DFT results

Q: What does DFT (LDA) give for rhombohedral PbAs2Se2Te2 [R-3m, No. 166]?
A: The energy of formation is -0.2 eV per atom.

Task: estimate the r2SCAN+rVV10 result for rhombohedral germanium(II) telluride.
Answer: volume 27 Å³ per atom
When GeTe (Fm-3m) is measured, the volume is 26.81 Å³/atom (diffraction).

Q: What does DFT-PBEsol give for monoclinic CuSbS2O8 [Pm, No. 6] (biaxially strained by -1.6% in the (001) plane)?
A: The volume is 13 Å³ per atom.

Q: What does DFT-PBEsol give for KLaTi2O6 [Amm2] (-1% biaxial strain in the (001) plane)?
A: The volume is 12 Å³ per atom.

Task: estimate the EAM (force field) result for rhombohedral Fe2PtNi [R3m, No. 160].
Answer: bulk modulus 151 GPa

Q: What does DFT-PBE give for Sr3CaSe4 [Cmmm] (-2.4% biaxial strain in the (001) plane, other dimensions held)?
A: The mean distance to the nearest neighbour is 3.017 Å, the shortest distance from Se to its first shell of neighbours is 2.977 Å and the longest distance from Se to its first shell of neighbours is 3.125 Å.

Task: estimate the DFT-r2SCAN result for tetragonal ordered HgSe0.5S0.5 [P-4m2, No. 115].
Answer: volume 28 Å³ per atom

Q: What does PBE+D3(BJ) give for AuScSTe [R3m]?
A: The volume is 26 Å³ per atom.

Q: What does rigid-ion Morse (force field) give for theta-Al2O3 [C2/m] (+1.5% biaxial strain in the (001) plane)?
A: The energy relative to the unstrained cell is 4.461 meV/atom and the mean in-plane stress, positive in tension is 5.360 GPa.

Task: estimate the DFT-PBEsol result for cubic Na2AgScF6 [Fm-3m, No. 225] (remark: without LO-TO splitting).
Answer: top optical phonon 557 cm⁻¹

Task: estimate the PBE+D3(BJ) result for trigonal ordered W0.25Mo0.75SSe [P3m1, No. 156] (biaxially strained by +1% in the (0001) plane).
Answer: hole mass (harmonic mean over directions) 0.829 m_e, energy relative to the unstrained cell 2.690 meV/atom and mean in-plane stress, positive in tension 2.458 GPa

Q: What does DFT (LDA) give for tetragonal Ca2ZrPbO6 [P4/mmm, No. 123]?
A: The elastic constant C13 is 77.99 GPa, the elastic constant C33 is 321.5 GPa, the elastic constant C44 is 48.61 GPa, the Poisson's ratio (Hill average) is 0.308, the longitudinal speed of sound in a polycrystal is 6.703 km/s and the transverse speed of sound in a polycrystal is 3.530 km/s.

Q: What does MACE-MPA-0 (machine-learned potential) give for rhombohedral ordered In0.5Ga0.5As0.5Sb0.5 [R3m, No. 160] (remark: without LO-TO splitting)?
A: The top optical phonon is 204 cm⁻¹.

Task: estimate the PET-OMat-S (machine-learned potential) result for W2RhCo5 [Amm2] (+3% biaxial strain in the (100) plane).
Answer: mean in-plane stress, positive in tension 13.59 GPa

Task: estimate the DFT-PBE result for ZrTi3O8 [Cmmm] (-0.8% biaxial strain in the (010) plane).
Answer: longest distance from Zr to its first shell of neighbours 2.103 Å and strain normal to the (010) plane 0.262 %

Task: estimate the DFT-PBEsol result for monoclinic ordered Sn0.2Si0.8C [Cm, No. 8] (-1% [010] uniaxial strain).
Answer: longest distance from C to its first shell of neighbours 2.152 Å and mean transverse strain 0.174 %

Q: What does DFT-PBE give for Li2GaAlO4 [C2/m] (-1% biaxial strain in the (001) plane)?
A: The longest distance from Al to its first shell of neighbours is 1.950 Å and the strain normal to the (001) plane is 0.649 %.

Task: estimate the DFT-PBEsol result for monoclinic ordered Hf0.25Zr0.25Ti0.5S2 [Pm, No. 6].
Answer: mean distance from the S site to its first shell of neighbours 2.530 Å

Task: estimate the DFT-PBE result for ScTaO4 [Cmc21].
Answer: longest distance from O to its first shell of neighbours 2.228 Å

Q: What does DFT-PBE give for orthorhombic SnFeGe [Ima2, No. 46] (FM spin arrangement) (remark: doubtful: it includes the strain energy of another functional's geometry)?
A: The energy of formation is 0.0 eV per atom.

Q: What does DFT-PBE give for orthorhombic Er2Ni3B6 [Cmmm, No. 65]?
A: The energy of formation is -0.6 eV per atom.

Q: What does rigid-ion Morse (force field) give for trigonal ordered Mg0.5Zn0.5O [P3m1, No. 156] (biaxially strained by -1% in the (0001) plane)?
A: The energy relative to the unstrained cell is 1.197 meV/atom and the mean in-plane stress, positive in tension is -1.664 GPa.

Task: estimate the DFT-PBEsol result for umangite (Cu3Se2) ((001) in-plane biaxial strain of +2.25%, no out-of-plane cell relaxation).
Answer: mean distance to the nearest neighbour 2.455 Å, shortest distance from Se to its first shell of neighbours 2.435 Å and longest distance from Se to its first shell of neighbours 2.536 Å

Task: estimate the DFT-HSE06 result for monoclinic TiSn2PtSe8 [C2/m, No. 12].
Answer: calculated band gap 0.6 eV